Calculated properties

According to rSCAN, D022 Al3Nb (remark: doubtful: it includes the strain energy of another functional's geometry) has an E_f of -0.49 eV/atom.
According to DFT (r2SCAN), InAl2Co4Mn in No. 47 (remark: doubtful) has a cell length a of 2.999 angstrom, a cell length b of 4.081 angstrom, a unit-cell parameter c of 8.166 angstrom, a theoretical density of 7.634 g cm⁻³ and an average nearest-neighbour interatomic distance of 2.474 angstrom.
At the DFT (PBEsol) level, AlInPbF6 in No. 149 shows a reciprocal of the direction-averaged inverse hole effective mass of 1.566 m_e.
At the PBEsol+SOC level, Sn2VSe6 in No. 12 (+2% [010] uniaxial strain) shows a DOS near EF (about ±0.2 eV) of 0.566 states/eV per atom, a maximum site-projected spin moment of 1.264 Bohr magnetons and a maximum absolute local orbital moment of 0.047 Bohr magnetons.
When C18H8B2N4O4 (P-1) is measured, the volume is 11.64 Å³/atom (173 K, diffraction). At the r2SCAN+D3(BJ) level, C18H8B2N4O4 in No. 2 shows a volume of 11.1 Å³ per atom.
According to GW (G0W0@r2SCAN), Bi3GaS3Te3 in Pm (-1.2% biaxial strain in the (001) plane) has a computed band-gap energy of 1.11 eV.
According to HSE06+BSE, PbMg2Cl6 in P-31m has a binding energy E_bind of the lowest momentum-direct exciton of 0.861 eV, an energy of the first bright exciton of 4.404 eV, a strong-absorption edge at α = 10 × 10⁴ cm⁻¹ of 4.208 eV, a R at 589 nm of 12.90 % and a RI at 589 nm of 2.121.
According to hybrid DFT (HSE06), Fe2IrZn in Cmmm (spins up-up-down) has a magnetization M of 0.57 Bohr magnetons per atom.
At the optB86b-vdW level, Zn2Rh4TiMg in No. 119 shows a computed band-gap energy of 0.00 eV.
According to rev-vdW-DF2, Al3InP4 in No. 156 has a volume of 21.9 Å³ per atom.
According to PBEsol+U, Al2ZnS2TeSe in No. 1 has a volume of 23.4 Å³ per atom.
According to HSE06+D3, tetragonal CHN in I4mm (at 1 GPa) has a computed band-gap energy of 8.14 eV.